Calculated properties

Cr<sub>3</sub>NbO<sub>8</sub> (P2) by r²SCAN+U → density 5.19 g/cm³, E<sub>hull</sub> (compound itself excluded from the hull) 41 meV atom⁻¹, density of states at the Fermi energy 0.35 per eV per atom
AlB2-type magnesium diboride (P6/mmm) by DFT (PBE) → formation energy per atom -0.13 eV atom⁻¹ [measured: formation enthalpy -55.66 kJ/mol (calorimetry)]
AcSbTe (Pnma) by r2SCAN meta-GGA → average volume per atom 34.7 Å3/atom
In<sub>4</sub>Rb (I4/mmm) by r2SCAN meta-GGA → formation energy per atom -0.24 eV atom⁻¹
Mn<sub>2</sub>O<sub>5</sub>Si (C2/c) by r2SCAN meta-GGA → formation energy per atom -2.38 eV atom⁻¹
Br<sub>4</sub>CsFe (P-1) by r²SCAN+rVV10 → density 4.08 g/cm³, E<sub>hull</sub> (compound itself excluded from the hull) 15 meV atom⁻¹, crystal binding energy relative to isolated atoms 3.15 eV atom⁻¹
LiNa<sub>2</sub>Sn (R-3m) by r2SCAN meta-GGA → density 2.80 g/cm³, E<sub>hull</sub> (compound itself excluded from the hull) 111 meV atom⁻¹, crystal binding energy relative to isolated atoms 1.93 eV atom⁻¹, density of states at the Fermi energy 0.41 per eV per atom
AsCoTeV (P3m1) by r2SCAN meta-GGA → average volume per atom 17.8 Å3/atom
FeGeOsO6 (P312) by HSE06 hybrid DFT → HSE06 band gap 1.80 eV
AsFe<sub>4</sub> (R-3m) by r2SCAN meta-GGA → density 8.14 g/cm³, E<sub>hull</sub> (compound itself excluded from the hull) 45 meV atom⁻¹, crystal binding energy relative to isolated atoms 4.31 eV atom⁻¹, density of states at the Fermi energy 0.50 per eV per atom
Cu<sub>3</sub>K<sub>2</sub>P<sub>2</sub> (R-3m) by HSE06 hybrid DFT → computed energy band gap 0.00 eV
tin(II) bromide iodide (SnIBr) (Pnma) by r²SCAN+rVV10 → average volume per atom 34.2 Å3/atom
K<sub>5</sub>Ni<sub>2</sub>O<sub>6</sub> (C2) by r2SCAN meta-GGA → largest local moment 1.86 Bohr magnetons, magnetization 0.00 T, min(E<sub>non</sub>-FM) − E<sub>FM</sub> -4 meV per magnetic atom
HgSb<sub>2</sub>Te<sub>5</sub>Tl<sub>2</sub> (R3m) by r²SCAN+rVV10 → formation energy per atom -0.20 eV atom⁻¹
Cs4SnO4 (C2/c) by DFT (PBE) → computed min. direct gap 2.43 eV
Ti3VN4 (Pm-3m) by r2SCAN meta-GGA → density 5.54 g/cm³, E<sub>hull</sub> (compound itself excluded from the hull) 1 meV atom⁻¹, crystal binding energy relative to isolated atoms 6.53 eV atom⁻¹, density of states at the Fermi energy 0.29 per eV per atom
LaB2C2 (P4/mbm) by DFT (PBE) → density 5.27 g/cm³, crystal binding energy relative to isolated atoms 6.93 eV atom⁻¹, density of states at the Fermi energy 0.19 per eV per atom
Rh<sub>5</sub>Y (F-43m) by DFT (PBE) → density 10.13 g/cm³, E<sub>hull</sub> (compound itself excluded from the hull) 197 meV atom⁻¹, crystal binding energy relative to isolated atoms 5.65 eV atom⁻¹, density of states at the Fermi energy 1.86 per eV per atom
lithium manganese dioxide (LiMnO<sub>2</sub>) (Pmmn) by r²SCAN+U+rVV10 → density 4.29 g/cm³, E<sub>hull</sub> (compound itself excluded from the hull) 13 meV atom⁻¹ [measured: density 4.2 g/cm³ (orthorhombic)]
Al<sub>2</sub>BrCs<sub>3</sub>S<sub>4</sub> (C2/m) by DFT (PBE) → density 2.91 g/cm³, E<sub>hull</sub> (compound itself excluded from the hull) 46 meV atom⁻¹, crystal binding energy relative to isolated atoms 3.66 eV atom⁻¹
Cu<sub>2</sub>FeMnS<sub>4</sub> (I-42m) by r2SCAN meta-GGA → formation energy per atom -0.51 eV atom⁻¹
PtBrCl (P21) by r²SCAN+rVV10 → magnetic moment per atom 0.00 μB/atom
BaMg<sub>5</sub>Sb<sub>4</sub> (Pmmn) by r2SCAN meta-GGA → formation energy per atom -0.71 eV atom⁻¹
Be<sub>2</sub>MnO<sub>3</sub> (Cmc2<sub>1</sub>) by r²SCAN+U+rVV10 → average volume per atom 8.5 Å3/atom
LiO<sub>2</sub>Tl (I4<sub>1</sub>/amd) by r2SCAN meta-GGA → optical dielectric constant calculated with r2SCAN 5.93
N<sub>3</sub>Pa<sub>2</sub>Sb<sub>2</sub>U (P4/nmm) by r2SCAN meta-GGA (remark: the magnetic order is undecided) → magnetic moment per atom 0.36 μB/atom
EuGa<sub>4</sub> (I4/mmm) by DFT (PBE) → density 6.87 g/cm³, E<sub>hull</sub> (compound itself excluded from the hull) -36 meV atom⁻¹, crystal binding energy relative to isolated atoms 2.93 eV atom⁻¹, density of states at the Fermi energy 0.32 per eV per atom
CdSe<sub>2</sub>Sr (R3m) by HSE06 hybrid DFT → computed min. direct gap 2.04 eV
NiAs-type magnesium monosulfide by r2SCAN meta-GGA → density 2.65 g/cm³, E<sub>hull</sub> (compound itself excluded from the hull) 31 meV atom⁻¹, crystal binding energy relative to isolated atoms 3.98 eV atom⁻¹ [measured: MgS (Fm-3m): cohesive energy 4.04 eV per atom (with the zero-point energy taken out); MgS (cubic, Fm-3m): density 2.68 g/cm³ (298 K)]
Al<sub>2</sub>Y<sub>3</sub> (P4<sub>2</sub>/mnm) by r2SCAN meta-GGA → density 4.08 g/cm³, crystal binding energy relative to isolated atoms 4.29 eV atom⁻¹ [measured: Al2Y3 (phase not stated): density 4.101 g/cm³ (X-ray density)]
NiSSi (Pca2<sub>1</sub>) by HSE06 hybrid DFT → computed min. direct gap 1.19 eV
TcCl2F2 (P-421m) by a test of r²SCAN's magnetic order (no splitting calculated) → mean altermagnetic spin-splitting energy calculated with the HSE06 hybrid functional 0.000 eV